Computed values

Compound & Space group & System & Method & Result & experimental value \\
\hline
wurtzite HgTe & P63mc & (11-20) surface, 11.5 Å film & DFT-PBEsol & surface energy γ 0.15 J/m^2 & - \\
tetragonal SrTiO3 & I4/mcm & - & DFT-PBEsol & mean atomic volume 11.8 A^3/atom & volume = 11.84 Å³/atom (diffraction) \\